r2SCAN+rVV10 run on Li₂ZnGeO₄ (space group No. 7) finished: net spin moment = 0.0 μ_B/atom
DFT-r2SCAN run on NiPdSb₂ (space group No. 164) finished: mass per unit volume = 9.00 g cm⁻³, energy above the convex hull of competing phases = 0 meV per atom, E_coh per atom = 3.80 eV per atom, electronic DOS g(EF) = 0.40 per eV per atom
DFT-r2SCAN run on Zr₆RuPb₂ (space group No. 189) finished: net spin moment = 0.0 μ_B/atom
phonons alone in r2SCAN, at 300 K run on antiperovskite La₃InN (space group No. 221) finished: electron λ_mfp(300 K) = 6.8 nm
DFT-r2SCAN run on smirnite (Bi₂O₂(TeO₃)) finished: calculated Eg (direct) = 2.72 eV; vs lab value: band gap 3.21 eV
DFT-PBEsol run on KNaB2O4 (space group R32) finished: formation energy per atom = -2.3 eV per atom
DFT-HSE06 run on SnNb₂O₆ (space group No. 15) finished: calculated Eg (direct) = 2.63 eV
r2SCAN+rVV10 run on K₃AuTe₂ (space group No. 167) finished: static εr = 7
PBEsol, from the Fermi surface run on ScTa3C4 (space group Pm-3m) finished: average plasma frequency ωp = 6.21 eV
DFT-r2SCAN run on Li₃YF₆ (space group No. 146) finished: formation energy per atom = -3.6 eV per atom
DFT-r2SCAN run on Cu₂Al (space group No. 189) finished: formation energy per atom = -0.2 eV per atom; vs lab value: Cu2Al (γ): formation enthalpy -68.9 kJ/mol
DFT-r2SCAN run on Sr₂CoTaO₆ (space group No. 225) finished: formation energy per atom = -2.8 eV per atom
DFT-HSE06 run on LaIn₃O₆ (space group No. 146) finished: net spin moment = 0.0 μ_B/atom
DFT-r2SCAN run on ScP3O8F2 (space group C2) finished: clamped-ion dielectric permittivity ε(∞) = 2.01, lowest zone-centre optical mode frequency = 63 cm^-1, maximum phonon frequency ω_max at Γ (with NAC) = 1341 cm^-1
DFT-r2SCAN run on KNi₃GaS₂ (space group No. 166) finished: calculated E_gap = 0.0 eV
DFT-PBEsol run on W2Si (space group I4/mcm) finished: electron-phonon-coupling-weighted log-average phonon energy = 16.3 meV, London penetration depth λL in the clean limit = 45 nm, coherence length ξ of the defect-free superconductor = 231 nm, superconducting gap anisotropy on the Fermi surface = 36 %, product λ⟨ω²⟩ of EPC constant and mean square phonon frequency = 240 meV²
DFT-HSE06 run on Ga₄SnS₄ (space group No. 82) finished: calculated Eg (direct) = 2.46 eV
r2SCAN+rVV10 run on SnTa₂O₆ (space group No. 162) finished: mass per unit volume = 7.68 g cm⁻³, energy above the convex hull of competing phases = 108 meV per atom, E_coh per atom = 6.82 eV per atom
r2SCAN, of the electrons alone run on Tl₂Se₃ (space group No. 15) finished: refraction index = 3.570, birefringence magnitude = 0.860
DFT-PBEsol run on KPaF₆ (space group No. 225) finished: net spin moment = 0.0 μ_B/atom
AMSET without the carriers' screening of phonons (r2SCAN's bands fitted to HSE06's, with spin-orbit coupling) run on LiRhSeS (space group P3m1), temperature: 300, bands: hse06, carriers: holes, doping: 19 finished: AMSET thermopower at room temperature for 10¹⁹ cm⁻³ hole doping = 478 μV K⁻¹
DFT-r2SCAN run on RbZnAlP₂ (space group No. 156) finished: formation energy per atom = -0.6 eV per atom
r2SCAN, of the electrons alone, at long wavelengths run on KBeNbO₄ (space group No. 33) finished: refraction index = 1.699, birefringence magnitude = 0.024
DFT-r2SCAN run on ZrO₂ (space group No. 60) finished: mass per unit volume = 5.48 g cm⁻³, energy above the convex hull of competing phases = 41 meV per atom, E_coh per atom = 7.49 eV per atom; vs lab value: ZrO2 (phase not stated): density 6.1 g/cm³ (ceramic, hot isostatically pressed), cohesive energy 7.573 eV per atom (heats of formation)